C15 YFe2 (Fd-3m): theory against experiment

### Lattice constant a
| source | value | notes |
|---|---|---|
| PBE0 | 7.527 Å | calculated |
| DFT-HSE06 | 7.549 Å | calculated |
| r2SCAN0 | 7.558 Å | calculated |
| DFT-r2SCAN | 7.36 Å | calculated |
| vdW-DF3-opt2 | 7.177 Å | calculated |
| vdW-DF2 | 7.42 Å | calculated |
| PBE+D3 | 7.168 Å | calculated |
| r2SCAN+rVV10 | 7.326 Å | calculated |
| r2SCAN+D3 | 7.316 Å | calculated |
| RPBE | 7.383 Å | calculated |
| DFT (LDA) | 7.017 Å | calculated |
| DFT-PBE | 7.268 Å | calculated |
| DFT-PBEsol | 7.12 Å | calculated |
| BEEF-vdW | 7.351 Å | calculated |
| expt. | 7.363 Å | - |
| expt. | 7.356 Å | MgCu2 type |

### Net moment
| source | value | notes |
|---|---|---|
| MS2 | 1.167 μB/atom | calculated |
| rVV10 | 0.963 μB/atom | calculated |
| DFT-r2SCAN | 1.233 μB/atom | calculated |
| PBE0 | 1.28 μB/atom | calculated |
| r2SCAN+rVV10 | 1.23 μB/atom | calculated |
| DFT-HSE06 | 1.343 μB/atom | calculated |
| RPBE | 1.104 μB/atom | calculated |
| HSE06+D3 | 1.29 μB/atom | calculated |
| vdW-DF3-opt2 | 0.963 μB/atom | calculated |
| rev-vdW-DF2 | 0.977 μB/atom | calculated |
| DFT (LDA) | 0.86 μB/atom | calculated |
| revPBE+D3 | 0.987 μB/atom | calculated |
| DFT-PBE | 1.053 μB/atom | calculated |
| DFT-PBEsol | 0.933 μB/atom | calculated |
| expt. | 0.97 μB | saturation moment per atom |
| expt. | 0.967 μB | saturation moment per atom, cubic, magnetization |
| expt. | 1 μB | saturation moment per atom, 10 K, saturation magnetisation |